DFT results

HSE06 gives NiB4 (space group R-3m, no. 166) a compression modulus of 264 GPa.

r2SCAN gives Y4Ru4Ga (space group C2/m, no. 12) a compression modulus of 99 GPa.

PET-OMat-S (machine-learned potential) predicts that KNa2Au3AsP (space group P1) has a compression modulus of 28 GPa.

r2SCAN predicts that MgNi2Ga (space group Fm-3m, no. 225) (keeping the MgPd2Ga lattice) has a compression modulus of 53 GPa.

r2SCAN gives C40 NbSi2 (space group P6422) a compression modulus of 184 GPa. As measured, NbSi2 (P6422) has a bulk modulus of 191.5 GPa (single crystal, resonant ultrasound spectroscopy).

PBEsol gives BeMg3TeS3 (space group Amm2, no. 38) a compression modulus of 57 GPa.

SevenNet-l3i5 (machine-learned potential) gives V3Mo5 (space group Im-3m, no. 229) a compression modulus of 244 GPa.

SevenNet-l3i5 (machine-learned potential) gives Ag4InBi (space group F-43m, no. 216) a compression modulus of 62 GPa.

PBEsol gives Zr3Ta5N8 (space group Amm2, no. 38) (keeping the Ta5Nb3N8 lattice) a compression modulus of 381 GPa.

PET-OMat-S (machine-learned potential) predicts that Nb5As (space group Cmmm, no. 65) has a compression modulus of 165 GPa.

SevenNet-l3i5 (machine-learned potential) predicts that NaGaPH (space group P6_3mc, no. 186) has a compression modulus of 43 GPa.

SevenNet-0 (machine-learned potential) predicts that VPt3 (space group P6_3/mmc, no. 194) has a compression modulus of 261 GPa.

PET-OMat-S (machine-learned potential) gives In5N2P2Sb (space group I-4m2) a compression modulus of 67 GPa.

HSE06 gives Ti4CuNi (space group P4/mmm, no. 123) a compression modulus of 142 GPa.

PET-OMat-S (machine-learned potential) gives Li2Ni3As (space group R-3m, no. 166) a compression modulus of 106 GPa.

HSE12s gives Mg5RhZn (space group P4/mmm, no. 123) a compression modulus of 52 GPa.